When trigonal copper indium gallium oxide Cu2InGaO4 in P-3m1, #164 is calculated with PBE, the lattice constant a is 3.186 Å, the lattice parameter c is 11.64 Å, the calculated density is 6.092 g/cc, the mean NN distance is 1.922 Å, the min. O–1NN distance is 1.855 Å and the maximum distance from O to its first-shell neighbors is 2.075 Å. We ran PBEsol on rhombohedral cobalt nickel silicide CoNiSi4 in R-3m, #166 ((0001) in-plane biaxial strain of -1.6%) and found that its lattice constant a is 3.709 Å, its lattice parameter c is 37.47 Å, its calculated density is 5.133 g/cc, its mean NN distance is 2.270 Å, its min. Co–1NN distance is 2.251 Å and its maximum distance from Co to its first-shell neighbors is 2.312 Å. When tetragonal lead hafnium niobium oxide Pb2HfNbO6 in I4mm, #107 (at 5 gigapascals) is calculated with r2SCAN, the lattice constant a is 5.759 Å, the lattice parameter c is 8.127 Å, the calculated density is 9.632 g/cc, the mean NN distance is 2.130 Å and the ⟨d⟩ from the Nb site to its 6 NNs is 2.008 Å. When a two-dimensional crystal of zirconium tin sulfide Zr3SnS8 is calculated with PBE, the lattice constant a is 7.400 Å, the mean NN distance is 2.582 Å and the vertical height h between the lowest and highest atoms is 2.930 Å. We ran PBEsol on anatase-type ZrO2 in I4_1/amd, #141 ((001) in-plane biaxial strain of +3%) and found that its lattice constant a is 4.121 Å, its lattice parameter c is 10.28 Å, its calculated density is 4.686 g/cc, its mean NN distance is 2.110 Å, its min. O–1NN distance is 2.110 Å and its maximum distance from O to its first-shell neighbors is 2.119 Å. Experiment gives unstrained ZrO2 (phase not stated) a density of 5.82 g/cm³ (300 K). We ran r2SCAN on SrCu2O3 in Cmmm and found that its lattice constant a is 3.932 Å, its b lattice parameter is 11.51 Å, its lattice parameter c is 3.514 Å, its calculated density is 5.484 g/cc, its mean NN distance is 2.019 Å and its min. Sr–1NN distance is 2.633 Å. Measurements on it find a = 3.931, b = 11.563, c = 3.493 Å (powder, diffraction, on the paper's own axes). When tetragonal magnesium tin oxide MgSnO2 in P4mm, #99 is calculated with rev-vdW-DF2, the lattice constant a is 3.868 Å, the lattice parameter c is 4.801 Å, the calculated density is 4.045 g/cc and the mean NN distance is 2.056 Å. When a sheet of NbWReS6 (+1% uniaxial strain in its plane, at right angles to a shortest lattice vector) is calculated with PBE, the lattice constant a is 3.200 Å, the b lattice parameter is 16.82 Å, the mean NN distance is 2.416 Å, the vertical height h between the lowest and highest atoms is 3.202 Å, the min. Nb–1NN distance is 2.463 Å and the maximum distance from Nb to its first-shell neighbors is 2.468 Å. When cubic Cu2NiAg intermetallic in F-43m, #216 is calculated with PBE, the lattice constant a is 5.952 Å, the calculated density is 9.252 g/cc and the mean NN distance is 2.577 Å. We ran PBE on rhombohedral magnesium cadmium zinc oxide Mg2Cd2Zn3O7 in R3m, #160 and found that its lattice constant a is 3.348 Å, its lattice parameter c is 58.68 Å, its calculated density is 5.085 g/cc and its mean NN distance is 2.017 Å. We ran PBE+D3(BJ) on trigonal Pt2VSe4Te2 in P-3m1, #164 ((0001) in-plane biaxial strain of -2%) and found that its lattice constant a is 3.734 Å, its lattice parameter c is 16.05 Å, its calculated density is 8.673 g/cc, its mean NN distance is 2.566 Å, its min. Te–1NN distance is 2.618 Å and its maximum distance from Te to its first-shell neighbors is 2.618 Å. When orthorhombic ordered Mo0.25W0.75S2 in Imm2, #44 (uniaxial [001] strain of -1.2%) is calculated with PBE+D3(BJ), the lattice constant a is 3.161 Å, the b lattice parameter is 24.26 Å, the lattice parameter c is 5.395 Å, the calculated density is 7.255 g/cc, the mean NN distance is 2.396 Å and the min. Mo–1NN distance is 2.396 Å.